Computed values

* monazite cerium orthophosphate: r2SCAN+U bulk modulus 119 GPa; vs observed: bulk modulus = 121 GPa (polycrystal)
* orthorhombic SnSiP in No. 63: r2SCAN+rVV10 bulk modulus 59 GPa
* TaNbMo2 in P4/mmm: r2SCAN bulk modulus 234 GPa
* tetragonal Ca₂MnCu₃As₄ in No. 115: r2SCAN bulk modulus 81 GPa
* triclinic C₁₁H₁₃FN₂O₅ in No. 2: r2SCAN+rVV10 bulk modulus 19 GPa
* KC6HO4Cl2·2H2O in P21/c: r2SCAN+rVV10 bulk modulus 23 GPa
* monoclinic CaTa₆C₃S₆ in No. 12: r2SCAN bulk modulus 97 GPa
* tetragonal La₂Pd₃GaSi₄ in No. 115: r2SCAN bulk modulus 120 GPa